Calculated properties

| crystal | space group | system | method | remark | result | observed |
|---|---|---|---|---|---|---|
| Ba₅N₂SeS | Cm | - | r2SCAN | - | atomic volume 30.6 Å³/atom | - |
| RbKHfCl₆ | I4̄ | - | PET-OMAD-S+D3(BJ) (machine-learned potential) | - | atomic volume 26.0 Å³/atom | - |
| AgCu2Al4 | Cmmm | on the lattice of RhCu2Al4 | HSE06 | - | density of electronic states g(E) within roughly 0.2 eV on either side of the Fermi level 0.209 states/eV per atom | - |
| W₄S₂Te₃Se₃ | Pm | - | r²SCAN+rVV10 | - | a 5.801 angstrom; lattice constant b 3.352 angstrom; c 13.43 angstrom; theoretical density 9.025 g/cc; average nearest-neighbor distance 2.520 angstrom; angle between the a and c axes of the conventional cell 90.62 deg | - |
| K8NaLi3P4 | Imm2 | - | PBEsol | - | m_e* 0.17 mₑ | - |
| AuCl₃ | P2₁/c | (001) biaxial strain, ε = +2.25% | r²SCAN+D3(BJ) | - | calculated energy gap 1.41 eV | - |
| Zr₄CoNiGe₂Si₂ | Cm | - | r2SCAN | - | mean Co-site bond distance (CN = 4) 2.332 angstrom | - |
| LiNbWO6 | P-421m | - | PBEsol | - | formation energy from the elements -2.46 eV atom⁻¹ | - |
| NaMnAsO₄ | I4̄ | - | HSE06 | - | m_e* 0.45 mₑ | - |
| RbLiIrCl₆ | P312 | - | PBEsol | - | density of electronic states g(E) within roughly 0.4 eV on either side of the Fermi level 0.627 states/eV per atom; electron spin polarization in an energy window around E_F -32.20 %; highest spin moment of any atom 0.567 μB | - |
| Ti₄GeC₂P | P6̄m2 | ε_[112̄0] = -1%, uniaxial | PET-MAD-S 1.6 (machine-learned potential) | - | atomic volume 12.9 Å³/atom | - |
| Nb₃Si₅C₈ | P3m1 | at 9 gigapascals | r2SCAN | - | calculated energy gap 0.00 eV | - |
| PuNTe | P4/nmm | (001) biaxial strain, ε = +3% | HSE12 | - | highest spin moment of any atom 3.707 μB | - |
| Cu₄AgAl | C2/m | - | HSE06 | - | formation energy from the elements -0.07 eV atom⁻¹ | - |
| NpNi2Ge2 | P4/mmm | +1.5% uniaxial strain along [001], other dimensions held | r2SCAN | - | density of electronic states g(E) within roughly 0.4 eV on either side of the Fermi level 1.114 states/eV per atom; electron spin polarization in an energy window around E_F -1.21 %; highest spin moment of any atom 3.626 μB; strain-induced change in total energy 2.155 meV/atom; tension-positive uniaxial stress 2.560 GPa | - |
| Fe2PtB2 | P4/mbm | - | HISS | - | calculated energy gap 0.00 eV | - |
| CoPtNi₃Al₅ | I4mm | - | MGGAC | - | density of electronic states g(E) within roughly 0.4 eV on either side of the Fermi level 0.483 states/eV per atom | - |
| TaW7 | C2/m | - | PBEsol | - | atomic volume 15.9 Å³/atom | - |
| wurtz-stannite AgCd₂GaS₄ | - | - | r2SCAN | - | a 8.176 angstrom; lattice constant b 6.928 angstrom; c 6.635 angstrom; theoretical density 4.690 g/cc; average nearest-neighbor distance 2.380 angstrom; d_min(Ag–first shell) 2.558 angstrom | a = 8.139, b = 6.939, c = 6.601 Å (on the paper's own axes), density = 4.726 g/cm³ (orthorhombic, X-ray density) |
| MnS₂ | P6₃mc | biaxially strained by -3.6% in the (0001) plane, cell otherwise fixed | rev-vdW-DF2 | - | average of the two in-plane principal stresses (tension taken as positive) -4.116 GPa | - |
| PNO2Br6 | C2/m | - | r²SCAN+D3(BJ) | - | calculated minimum vertical band gap 0.484 eV | - |
| Cs₃AsS₄ | I4̄3m | - | PET-MAD-S 1.6 (machine-learned potential) | doubtful: the cell is unstable against strain in DFT | elastic stiffness coefficient c11 35.68 GPa; elastic stiffness coefficient c12 5.42 GPa; elastic stiffness coefficient c44 -6.42 GPa | - |
| NbOBr₂ | C2/m | - | MACE-MPA-0+D3(BJ) (machine-learned potential) | - | formation energy from the elements -1.78 eV atom⁻¹ | - |
| TiPtNiHg | I4̄m2 | - | SevenNet-0 (machine-learned potential) | doubtful: it relaxed to a cell whose proportions differ from the given one's by over 8% | atomic volume 15.7 Å³/atom | - |